Formula, Symmetry, System, Theory, Remark, Result, experimental value
LaTiGe, "P4/nmm, no. 129", "(100)-oriented surface, 4.1 Å film", r2SCAN, -, magnetization M 0.41 μB/atom, -
iron metagermanate clinopyroxene, "C2/c, no. 15", -, r2SCAN, -, cell volume per atom 11.3 Å3/atom, volume = 11.36 Å³/atom (diffraction)
RhNiP, P31m, "S substituting for P (3-fold site), 1 in 9", PBEsol, -, substitutional energy 1.06 eV, -
PtTeSe4, C2/m, "As substituting for Se (2-fold site), 1 in 24", PET-OMat-S (machine-learned potential), doubtful: it includes the strain energy of another functional's geometry, substitutional energy 0.09 eV, -
Sc₃RhCu₂, "P-3m1, no. 164", -, PBEsol, -, elastic stiffness coefficient c33 185.7 GPa; elastic stiffness coefficient c44 38.50 GPa; Poisson's ratio from the Hill-averaged bulk and shear moduli 0.335; longitudinal sound velocity v_l (polycrystalline) 5.272 km/s; transverse sound velocity v_t of the polycrystalline aggregate 2.627 km/s; Debye temperature derived from elastic moduli 345.2 K, -
Y₇Au₂Te₂, "Imm2, no. 44", "Al-for-Au substitution, 1 in 6", PBEsol, -, DOS within ~0.4 eV of E_F 0.967 states/eV per atom, -
MgRhCoSi, "F-43m, no. 216", -, r2SCAN, -, cell volume per atom 12.3 Å3/atom, -
Mg₂NiGa₈, "Cmmm, no. 65", "Al-for-Ga substitution (site 2 of 3), 1 in 24", r2SCAN+SOC, -, DOS within ~0.4 eV of E_F 0.333 states/eV per atom, -
beta-dialuminium titanium pentaoxide, "Cmcm, no. 63", "Se-for-Al substitution, 1 in 12", PBEsol, -, substitutional energy 8.56 eV, -
MgCe₂Cu₂, "P4/mbm, no. 127", "(100)-oriented surface, 3.9 Å film", LDA (VWN), doubtful: it includes the strain energy of another functional's geometry, γ_surf 1.40 J m-2, -
scandium oxide chloride, -, "Te-for-Cl substitution in a sheet, 1 in 8", HSE06, -, calculated max. energy gap near E_F 2.014 eV; calculated gap between the highest occupied and lowest unoccupied levels 1.473 eV; M_tot per cell 1 μB; largest local magnetic moment (spin contribution) 0.606 μB, -
Zr₆NbC₇, "R-3m, no. 166", -, r2SCAN, -, lattice parameter along the a axis 3.306 angstrom; c-axis lattice parameter 56.73 angstrom, -